| crystal | symmetry | case | method | remark | highest-frequency Γ mode without LO–TO splitting [cm-1] | measured |
|---|---|---|---|---|---|---|
| CdYZn4 | P6/mmm | - | PBEsol | without LO-TO splitting | 202 | - |
| Eu3Mg2Cu2P4 | P-3m1, No. 164 | - | HSE06 | without LO-TO splitting | 340 | - |
| TiIrGe | P6_3/mmc, No. 194 | - | PET-OMAD-S (machine-learned potential) | without LO-TO splitting | 294 | - |
| B3 beryllium selenide | - | biaxially strained by +1.2% in the (111) plane | CAM-B3LYP | without LO-TO splitting | 505 | BeSe (F-43m): highest zone-centre phonon = 501 cm⁻¹ (film, Raman scattering) |
| RbGaC2O6 | R-3 | - | r²SCAN+D3(BJ) | without LO-TO splitting | 1424 | - |
| Si3C | Imm2, No. 44 | biaxially strained by -1.5% in the (001) plane | Tersoff (force field) | without LO-TO splitting | 1327 | - |
| FrBe2BO3F2 | R32, No. 155 | biaxially strained by -2% in the (0001) plane | PBEsol | without LO-TO splitting | 1332 | - |
| Sc3Sb2 | R-3m, No. 166 | - | MACE-MPA-0 (machine-learned potential) | without LO-TO splitting | 221 | - |
| MgY2SnO6 | R-3, No. 148 | - | r²SCAN | without LO-TO splitting | 675 | - |
| YbNi4Zn | F-43m, No. 216 | - | MACE-MPA-0 (machine-learned potential) | without LO-TO splitting | 306 | - |
| MoAs2 | C2/m | +1.6% biaxial strain in the (001) plane | PET-MAD-S 1.6 (machine-learned potential) | without LO-TO splitting | 266 | - |
| As2ZrO5 | Cmc2_1, No. 36 | - | PBEsol | without LO-TO splitting | 799 | - |
| BaIrZn3 | I4mm, No. 107 | - | PET-OMAD-S (machine-learned potential) | doubtful: it relaxed to a cell whose proportions differ from the given one's by over 8%; without LO-TO splitting | 185 | - |
| K3LuBrCl5 | P1, No. 1 | - | HSE06 | without LO-TO splitting | 261 | - |
| tetradymite-type Bi2Te2Se | R-3m, No. 166 | +1.5% strain applied along the [1-100] axis | LDA | without LO-TO splitting | 150 | unstrained Bi2Te2Se (ordered tetradymite, quintuple layers Te-Bi-Se-Bi-Te, R-3m): highest zone-centre phonon = 154.6 cm⁻¹ (single crystal, 10 K, Raman scattering) |
| lutetium disilicate (Lu2Si2O7) | P2_1/c, No. 14 | - | PBEsol | without LO-TO splitting | 1124 | - |
| Ga2GeSe | I-42d, No. 122 | - | HSE06 | without LO-TO splitting | 298 | - |
| NiPtH6 | R-3, No. 148 | - | r²SCAN | without LO-TO splitting | 2097 | - |
| MnIrCoGe | F-43m, No. 216 | under an applied pressure of 9 GPa | HSE06 | without LO-TO splitting | 281 | - |
| PbSiN2 | I-42d | on the lattice of CaSiN2 | r²SCAN | without LO-TO splitting | 1085 | - |
| SrAgCuGe2 | I-4m2 | - | HSE06 | without LO-TO splitting | 215 | - |
| BaCd3Se4 | P6_3/mmc, No. 194 | - | MACE-MPA-0 (machine-learned potential) | without LO-TO splitting | 162 | - |
| Cu3PtNi2 | P3m1, No. 156 | - | PBEsol | without LO-TO splitting | 287 | - |
| Ca2CN2Cl2 | C2/m | - | PET-OMAD-S (machine-learned potential) | without LO-TO splitting | 2029 | - |